DFT results

formula & symmetry & system & functional & volume [Å³ per atom] & measured \\
\hline
WVS4 & P-6m2 & - & PBE+D3(BJ) & 17 & - \\
GeSc2Te4 & R3m & - & DFT (LDA) & 27 & - \\
face-centered cubic platinum & - & - & AM05 & 15 & volume = 15.08 Å³/atom (diffraction) \\
Ni8PI & P-4 & - & DFT-PBE & 13 & - \\
wurtzite boron nitride & - & - & DFT (LDA) & 6 & BN (F-43m): volume = 5.91 Å³/atom (diffraction) \\
orthorhombic Pb3ZrTi2O9 & #25 & +1% biaxial strain in the (001) plane & PET-MAD-S 1.6 (machine-learned potential) & 14 & - \\
cubic Ir3Pt & #221 & - & DFT-PBE & 15 & - \\
rhombohedral Zr2CN & #166 & +0.75% biaxial strain in the (0001) plane & PET-OMAD-S (machine-learned potential) & 12 & - \\